Computed values

Experimentally, TaFe2 (P63/mmc) has a formation enthalpy of -57.8 kJ/mol. With GGA-PBE, we obtain for TaFe2 (P63/mmc) a ΔHf of -0.22 eV atom⁻¹. In experiments on Mo3Si (Pm-3n), the Young's modulus is 294.2 GPa (293 K) and the C11 is 505 GPa (single crystal, nanoindentation). Calculations on A15 Mo3Si (Pm-3n) with r2SCAN+D3 yield a polycrystalline shear modulus G of 146 GPa, a Young's modulus (isotropic average) of 372 GPa, an effective isotropic Poisson ratio of 0.274, a C11 of 518 GPa, a C12 of 152 GPa and a C13 of 152 GPa. Experimentally, CeO2 (Fm-3m) has a formation enthalpy of -1089 kJ/mol (fluorite, 298 K). With SCAN, we obtain for cubic CeO2 a ΔHf of -3.77 eV atom⁻¹. As measured, Li2O (Fm-3m) has a volume of 8.22 Å³/atom (diffraction). With PBE+D3, we obtain for Li2O (Fm-3m) a volume of 7.7 Å^3/atom. Calculations on LaFe4Sb12 (Im-3) with HSEsol (remark: in its own antiferromagnetic order) yield a net magnetic moment μ of 0.00 Bohr magnetons per atom. In the lab, Ca4Al6WO16 (I-43m) shows a = 9.29 Å (diffraction). Calculations on Ca4Al6WO16 (I-43m) with vdW-DF-cx yield a unit-cell edge length a of 9.384 angstrom. As measured, LaAlO3 (R-3c) has a = 3.79 Å (pseudo-cubic perovskite, single crystal, pseudo-cubic lattice parameter). Calculations on rhombohedral perovskite LaAlO3 with revTPSS yield a unit-cell edge length a of 5.366 angstrom and a c of 13.110 angstrom. Measurements on NiSi (Pnma) find a volume of 12.09 Å³/atom (diffraction). With GGA-PBE, we obtain for B31 NiSi a volume of 12.2 Å^3/atom. Measurements on ZnSnP2 (I-42d) find a band gap of 1.66 eV (chalcopyrite, at Γ). With OFR2, we obtain for chalcopyrite ZnSnP2 a calculated minimum direct energy gap of 0.95 eV. Measurements on MgAl2O4 (Fd-3m) find a volume of 9.45 Å³/atom (diffraction). With MS2, we obtain for MgAl2O4 spinel a volume of 9.4 Å^3/atom. As measured, Cs2HgSn3S8 (P212121) has a band gap of 2.72 eV (orthorhombic). With LC-ωPBE, we obtain for Cs2HgSn3S8 (P212121) (on the r2SCAN+rVV10 structure) a calculated band gap Eg of 7.49 eV. When CaF2 (Fm-3m) is measured, the C44 is 33.9 GPa (293 K) and the C66 is 33.8 GPa (fluorite, single crystal). Calculations on calcium fluoride (CaF2) (Fm-3m) with rVV10 yield a C33 of 164 GPa, a C44 of 32.1 GPa and a C66 of 32.1 GPa. In the lab, ZrC (Fm-3m) shows a shear modulus of 172 GPa (single crystal, 298 K), a Young's modulus of 410 GPa (cubic), a Poisson's ratio of 0.19 (298 K), a C11 of 470 GPa (rock salt (B1)) and a C12 of 99 GPa (rock salt, single crystal). Calculations on rock-salt ZrC with OFR2 yield a polycrystalline shear modulus G of 172 GPa, a Young's modulus (isotropic average) of 414 GPa, an effective isotropic Poisson ratio of 0.202, a C11 of 490 GPa, a C12 of 102 GPa and a C13 of 102 GPa. With r²SCAN, we obtain for calcium iron antimonide (CaFe4Sb12) (Im-3) a ΔHf of -0.08 eV atom⁻¹. Measurements on KEuGeS4 (P21) find a band gap of 1.71 eV (monoclinic). Calculations on KEuGeS4 (P21) with PBE0 yield a calculated minimum direct energy gap of 1.77 eV. With RPBE, we obtain for CeIn3 (Pm-3m) (remark: in its own antiferromagnetic order) a net magnetic moment μ of 0.00 Bohr magnetons per atom. Calculations on o-TbMnO3 with PBE0 yield a ΔHf of -2.88 eV atom⁻¹. Experiment gives SrSiO3 (C2/c) a = 12.305, b = 7.129, c = 10.861 Å (single crystal, single-crystal diffraction, on the paper's own axes). Calculations on α-SrSiO3 with r2SCAN+D3 yield a unit-cell edge length a of 12.282 angstrom, a cell parameter along the b axis of 7.115 angstrom, a c of 10.870 angstrom and a ∠(a, c) of 111.55 deg. With revTPSS, we obtain for rhenium phosphide (Re2P) (Pnma) a ΔHf of -0.35 eV atom⁻¹. When SrFe2As2 (I4/mmm) is measured, the highest zone-centre phonon is 264 cm⁻¹ (tetragonal ThCr2Si2 type, 300 K, polarized Raman scattering). Calculations on strontium iron arsenide (SrFe2As2) (I4/mmm) with PET-OMat, harmonic, on a structure that the potential relaxed and DFT didn't (remark: without LO-TO splitting) yield a highest Γ-point phonon frequency of 298 cm^-1. Measurements on CrSi (P213) find a formation enthalpy of -53.3 kJ/mol, or -0.276 eV/atom (298 K, Knudsen effusion mass spectrometry). With LDA, we obtain for B20 CrSi a ΔHf of -0.36 eV atom⁻¹. In the lab, MgCr2O4 (phase not stated) shows an ordered moment of 2.63 μB (for Cr, 4.2 K). With PBE+D3, we obtain for CaTi2O4-type MgCr2O4 a spin contribution to the Cr magnetic moment of 2.24 Bohr magnetons. When AsI3 (R-3) is measured, the band gap is 2.08 eV (293 K, indirect, optical absorption). Calculations on AsI3 (R-3) (structure from r2SCAN with the rVV10 vdW correction) with DD-RSH-CAM with spin-orbit coupling yield a calculated band gap Eg of 2.80 eV. With GGA-PBEsol, we obtain for zircon-type YCrO4 a ΔHf of -2.68 eV atom⁻¹. When MnSiO3 (rhodonite, P-1) is measured, the formation enthalpy is -1318 kJ/mol (298 K). Calculations on MnSiO3 clinopyroxene with SCAN yield a ΔHf of -2.59 eV atom⁻¹. Measurements on Bi2MnTe4 (R-3m) find a band gap of 0.17 eV (single crystal, 30 K, infrared interband onset). With vdW-DF-cx, we obtain for bismuth manganese telluride (Bi2MnTe4) (R-3m) a calculated band gap Eg of 0.32 eV. With GGA-PBEsol, we obtain for α-Li2IrO3 (C2/m) a ΔHf of -1.43 eV atom⁻¹. Experiment gives Ba2InSbSe5 (Cmc21) a = 4.305, b = 18.968, c = 13.034 Å (153 K, diffraction, on the paper's own axes). Calculations on Ba2InSbSe5 (Cmc21) with r2SCAN+D3 yield a unit-cell edge length a of 4.301 angstrom, a cell parameter along the b axis of 19.036 angstrom and a c of 13.165 angstrom. Calculations on calcium platinum oxide (CaPtO3) (Cmcm) with HSEsol yield a calculated minimum direct energy gap of 3.32 eV. Experiment gives ThS (Fm-3m) a volume of 22.93 Å³/atom (diffraction). Calculations on ThS (Fm-3m) with HSE06+D3 yield a volume of 22.1 Å^3/atom. Experiment gives Co3S4 (Fd-3m) a = 9.435 Å (D7_2). With HSE, we obtain for linnaeite (Co3S4) a unit-cell edge length a of 9.554 angstrom. Calculations on the Mn-Ni compound MnNi (P4/mmm) with LAK yield a ΔHf of -0.37 eV atom⁻¹.